Calculated properties

Q: What does PET-MAD-S 1.6 (machine-learned potential) give for PbTiO3 (I4/mcm)?
A: The mean atomic volume is 12.2 Å3/atom.
As measured, PbTiO3 (P4mm) has a volume of 12.63 Å³/atom (diffraction).

Q: What does GGA-PBEsol give for ordered PbZr$_{0.5}$Ti$_{0.5}$O$_{3}$ (P4mm, no. 99)?
A: The mean atomic volume is 13.5 Å3/atom.

Q: What does r²SCAN give for BeZn$_{3}$Te$_{4}$ (R3m, no. 160)?
A: The mean atomic volume is 27.1 Å3/atom.

Q: What does MACE-MPA-0 (machine-learned potential) give for zinc-blende CdSe (F$\bar{4}$3m, no. 216)?
A: The mean atomic volume is 30.3 Å3/atom.
Experimentally, CdSe (P63mc) has a volume of 28.05 Å³/atom (diffraction).

Q: What does GGA-PBE give for Co$_{2}$NiSi$_{6}$ (P$\bar{3}$m1, no. 164)?
A: The mean atomic volume is 12.9 Å3/atom.

Task: estimate the GGA-PBEsol result for K2SnWO6 (P4/mmm).
Answer: mean atomic volume 12.8 Å3/atom

Task: estimate the SevenNet-0+D3(BJ) (machine-learned potential) result for BaSr$_{2}$MgSn$_{2}$O$_{8}$ (P$\bar{3}$m1, no. 164).
Answer: mean atomic volume 15.5 Å3/atom

Task: estimate the MACE-MPA-0+D3(BJ) (machine-learned potential) result for ScBiO$_{2}$Se (I4mm, no. 107).
Answer: mean atomic volume 16.4 Å3/atom

Q: What does GGA-PBE give for ordered Hf$_{0.25}$Zr$_{0.75}$O$_{2}$ (Pmm2, no. 25) ((010) biaxial strain, ε = +1%)?
A: The mean atomic volume is 11.6 Å3/atom.

Task: estimate the PET-OMAD-S (machine-learned potential) result for Ti2W3Cu (C2) (at 6 GPa).
Answer: mean atomic volume 14.8 Å3/atom

Q: What does PET-OMat-S+D3(BJ) (machine-learned potential) give for InN (F$\bar{4}$3m, no. 216)?
A: The mean atomic volume is 15.8 Å3/atom.
As measured, InN (P63mc) has a volume of 15.39 Å³/atom (diffraction).

Q: What does GGA-PBEsol give for PbSnO3 (I4/m) (-1% biaxial strain in the (001) plane)?
A: The mean atomic volume is 16.8 Å3/atom.
As measured, unstrained PbSnO3 (Fd-3m) has a volume of 15.39 Å³/atom (diffraction).

Task: estimate the SevenNet-0 (machine-learned potential) result for Tl$_{2}$O$_{3}$ (R$\bar{3}$c, no. 167).
Answer: mean atomic volume 15.1 Å3/atom
Measurements on Tl2O3 (Ia-3) find a volume of 14.61 Å³/atom (diffraction).

Q: What does PET-OMat-S (machine-learned potential) give for In$_{4}$ScAlN$_{6}$ (P3m1, no. 156) (at a pressure of 10 GPa)?
A: The mean atomic volume is 14.0 Å3/atom.

Q: What does GGA-PBE give for ordered InP$_{0.5}$As$_{0.5}$ (Pca2$_{1}$, no. 29)?
A: The mean atomic volume is 25.5 Å3/atom.

Q: What does PET-MAD-S 1.6 (machine-learned potential) give for W3MoO12 (Pmm2)?
A: The mean atomic volume is 14.0 Å3/atom.

Q: What does r²SCAN+rVV10 give for ZrPdS$_{4}$ (P2/m, no. 10) ((100) biaxial strain, ε = +2.4%)?
A: The mean atomic volume is 21.1 Å3/atom.

Task: estimate the MS2 result for Cd3SeTe2 (P-3m1).
Answer: mean atomic volume 25.5 Å3/atom

Q: What does PBE+D3(BJ) give for CdSnMgO$_{3}$ (P4mm, no. 99) (at a pressure of 4 GPa)?
A: The mean atomic volume is 13.3 Å3/atom.

Task: estimate the GFN1-xTB (tight binding) result for anatase TiO$_{2}$ (I4$_{1}$/amd, no. 141) (at a pressure of 4 GPa).
Answer: mean atomic volume 9.8 Å3/atom
When TiO2 (I41/amd) at ambient pressure is measured, the volume is 11.37 Å³/atom (298 K, diffraction).

Q: What does PET-OMat-S (machine-learned potential) give for orthorhombic Ta$_{3}$N$_{5}$ ((001) biaxial strain, ε = +0.8%)?
A: The mean atomic volume is 13.1 Å3/atom.
In experiments on unstrained Ta3N5 (Cmcm), the volume is 12.82 Å³/atom (diffraction).

Q: What does GGA-PBEsol give for LaYTi$_{2}$Se$_{6}$ (Fm$\bar{3}$m, no. 225)?
A: The mean atomic volume is 23.1 Å3/atom.

Q: What does GGA-PBEsol give for Pb$_{3}$In$_{5}$ (C222, no. 21)?
A: The mean atomic volume is 27.5 Å3/atom.

Q: What does PET-OMat-S+D3(BJ) (machine-learned potential) give for GaAl$_{2}$P$_{3}$ (P3m1, no. 156) ((0001) biaxial strain, ε = -2.4%)?
A: The mean atomic volume is 19.5 Å3/atom.

Q: What does GGA-PBEsol give for ScCdSi (P$\bar{6}$m2, no. 187)?
A: The mean atomic volume is 18.2 Å3/atom.

Task: estimate the GGA-PBEsol result for SnZnSi2O6 (C2/c).
Answer: mean atomic volume 13.4 Å3/atom

Task: estimate the SevenNet-l3i5 (machine-learned potential) result for ordered Hf$_{0.5}$Zr$_{0.5}$MnSi (P$\bar{6}$2m, no. 189).
Answer: mean atomic volume 15.3 Å3/atom

Q: What does GGA-PBE give for Sb5AlP6 (Pm)?
A: The mean atomic volume is 23.5 Å3/atom.

Q: What does GFN1-xTB (tight binding) give for Sn3Ge5 (Pm)?
A: The mean atomic volume is 27.2 Å3/atom.

Task: estimate the GGA-PBE result for ordered BAl$_{0.5}$Ga$_{0.5}$O$_{3}$ (R$\bar{3}$, no. 148) (at a pressure of 15 GPa).
Answer: mean atomic volume 8.0 Å3/atom

Task: estimate the PBE+U result for LiScNi$_{2}$O$_{4}$ (P4/nmm, no. 129).
Answer: mean atomic volume 10.8 Å3/atom

Task: estimate the rev-vdW-DF2 result for CdSnO2 (P4mm).
Answer: mean atomic volume 17.4 Å3/atom